Simulation summary

Q: What does r2SCAN give for NaTi₄Ta₁₄Re₁₆Bi₄ (space group P4/mmm, tetragonal)?
A: The theoretical band gap is 0.00 eV.

Q: What does HSE06 give for Ba₅As₃ (space group P6₃/mcm, hexagonal)?
A: The theoretical band gap is 0.34 eV.

Q: What does HSE06 give for 27R-SiC (space group R3m)?
A: The theoretical band gap is 2.92 eV.
In experiments on SiC (6H), the band gap is 3.0 eV (indirect, approximate).

Task: estimate the HSE06 result for Tl₂CdO₂ (space group R3̄m, rhombohedral).
Answer: theoretical band gap 1.15 eV

Task: estimate the HSE06 result for Bi₃O₄F (space group I23, cubic).
Answer: theoretical band gap 3.72 eV

Q: What does r2SCAN give for Pt3Cd2P (space group P4132)?
A: The theoretical band gap is 0.00 eV.

Task: estimate the r²SCANh result for Si₂AsH₄ (space group R3̄, rhombohedral).
Answer: theoretical band gap 4.93 eV

Q: What does HSE06 give for Zn₃(BO₃)₂ (space group P1̄, triclinic)?
A: The theoretical band gap is 4.92 eV.

Task: estimate the HSE06+D3 result for Ca₂Hg₅Cd₅O₁₀(OH)₂Cl₂ (space group R3m, rhombohedral).
Answer: theoretical band gap 1.18 eV

Task: estimate the HSE06 result for IrIn₂₀Sb₁₉ (space group I4̄, tetragonal).
Answer: theoretical band gap 0.98 eV

Q: What does r²SCANh give for CuZn₆Be₆InS₁₄ (space group R3, rhombohedral)?
A: The theoretical band gap is 2.77 eV.

Task: estimate the HSE06 result for Sn₃O₄ (space group P2₁/c, monoclinic).
Answer: theoretical band gap 2.69 eV
As measured, Sn3O4 (P21/c) has a band gap of 2.46 eV (powder, nanostructure, UV-vis diffuse reflectance).

Q: What does HSE06 give for K₈Li₄Ba₃Ni₃As₆S₆ (space group Pmma, orthorhombic)?
A: The theoretical band gap is 1.24 eV.

Task: estimate the GW (G0W0@r²SCAN) result for Ge₇Si (space group P4̄3m, cubic) (start: r²SCAN).
Answer: theoretical band gap 0.89 eV

Task: estimate the GW (G0W0@r²SCAN) result for SmTiO₂N (space group Pmc2₁, orthorhombic) (start: r²SCAN) (remark: 4f levels left out).
Answer: theoretical band gap 2.91 eV

Q: What does HSE06 give for GaGe2Te (space group P-3m1)?
A: The theoretical band gap is 0.84 eV.